Within DFT-PBEsol, the (11-20) surface of ZnCdSe2 (space group R3m) (4.1 Å film) is found to have a valence band maximum below the vacuum level of 5.78 eV.
epsilon-Au₃In was studied in DFT-r2SCAN, where its density of states within about 0.4 eV of the Fermi energy equals 0.291 states/eV per atom.
Zn substituting for Si in CoNi3Si8 (space group Pm-3m) (1 in 16) was studied in DFT-PBE, where its density of states within about 0.4 eV of the Fermi energy equals 0.224 states/eV per atom.
Within DFT (LDA), the (101̄0) surface of ZrNiAl (space group P6̄2m, No. 189) (11.9 Å thick film) (remark: doubtful: it includes the strain energy of another functional's geometry) is found to have a surface energy of 2.56 J m⁻².
Within PET-OMAD-S+D3(BJ) (machine-learned potential), an isolated sheet of WMoSe₄ (space group Pmma, No. 51) (N = 3 layers) is found to have a cleavage energy E_cl of 0.92 J m⁻².
The (001) surface of ReCoSi2 (space group P21) (4.7 Å film) was studied in DFT (LDA), where its theoretical E_g equals 0.00 eV.
Neutral oxygen at an interstitial site in wurtzite magnesium telluride (space group P6₃mc, No. 186) (calculated in a cell of 36 atoms) was studied in DFT-PBE, where its maximum change in position of a host atom equals 0.870 angstrom.
A chlorine substitutional on nitrogen (next to 6 Ti) in Ti₃CrN₄ (space group Pm3̄m, No. 221) (dopant: Cl, 6.25%) was studied in DFT-r2SCAN, where its density of states within about 0.4 eV of the Fermi energy equals 0.381 states/eV per atom, its spin polarization ratio near the Fermi energy equals 4.72 %, its total spin moment m_s of the cell equals 10.68 μB and its max. atomic spin moment m_s equals 2.807 μB.
Within DFT (LDA), GeSi4C4Sn (space group P3m1) is found to have a density of states within about 0.4 eV of the Fermi energy of 0.134 states/eV per atom.
VTaC₂ (space group P4/mmm, No. 123) was studied in DFT-r2SCAN, where its elastic modulus C13 equals 123.2 GPa, its elastic modulus C33 equals 720.3 GPa, its elastic modulus C44 equals 196.5 GPa, its VRH Poisson's ratio equals 0.212, its longitudinal acoustic velocity (polycrystalline average) equals 7.767 km/s and its S-wave velocity of the polycrystalline material equals 4.697 km/s.
Within DFT-PBEsol, the (110) surface of Fe2PtPd (space group Pmmm) (6.5 Å film) is found to have a WF of 5.01 eV.
Within DFT-PBE, the (100) surface of lithium manganese arsenate (LiMnAsO₄) (space group I4̄, No. 82) (5.0 Å thick film) is found to have a max. atomic spin moment m_s of 4.403 μB.
The (001) surface of rutile-type tungsten(IV) oxide (4.0 Å thick film) was studied in DFT-PBE (remark: doubtful: it includes the strain energy of another functional's geometry), where its surface energy equals 1.71 J m⁻².
Within HSE06@PBE, the (010) surface of SnGeTe₂ (space group Cm, No. 8) (8.6 Å thick film) is found to have a theoretical smallest direct gap of 0.958 eV.
Within PET-OMAD-S (machine-learned potential), a neutral native cadmium interstitial in Cd₂HgTe₃ (space group I4̄m2, No. 119) (30 atoms per supercell, pure elements as reference) is found to have an energy of formation of 0.76 eV.
Within DFT-PBEsol, β-Ga2O3 (space group C2/m) is found to have a mean atomic volume of 10.5 Å^3/atom. Measurements on it find a volume of 10.44 Å³/atom (273 K, diffraction).
The (010) surface of gold trisulfide (Au₂S₃) (space group Fdd2, No. 43) (10.6 Å thick film) was studied in DFT-r2SCAN, where its theoretical E_g equals 0.45 eV.
InGa₄As₃Sb₂ (space group Cm, No. 8) was studied in PET-OMAD-S (machine-learned potential), where its minimum optical phonon frequency ω_min at the Γ point (imaginary modes negative) equals 46.36 cm-1.
Within PET-OMat-S (machine-learned potential), η-AuSn₄ (space group Ccce, No. 68) is found to have a formation enthalpy of -0.09 eV atom⁻¹. In experiments on AuSn4 (Aea2), the formation enthalpy is -39.5 kJ/mol (by solution calorimetry).
Mn₃FePt₅Ni₇ (space group P2, No. 3) was studied in DFT-PBEsol, where its mean Fe–neighbor distance (12 nearest neighbors) equals 2.571 angstrom and its mean Mn–neighbor distance (12 nearest neighbors) equals 2.608 angstrom.
Within HSE06@PBE, lithium hexafluorohafnate (Li₂HfF₆) (space group P3̄1m, No. 162) is found to have a theoretical smallest direct gap of 10.36 eV.
Within RPBE, a neutral native silicon interstitial in dinickel silicide (Ni₂Si) (space group Fm3̄m, No. 225) (calculated in a cell of 24 atoms) is found to have a density of states within about 0.4 eV of the Fermi energy of 0.597 states/eV per atom.
An isolated sheet of In₃GaSe₄ (space group Pm, No. 6) (N = 2 layers) was studied in PBE+D3(BJ), where its hole eff. mass (directional harmonic avg.) equals 2.059 m_e.
Within DFT (LDA), the (010) surface of Ga₄AlAs₅ (space group Cm, No. 8) (6.0 Å thick film) is found to have a valence band maximum below the vacuum level of 5.27 eV.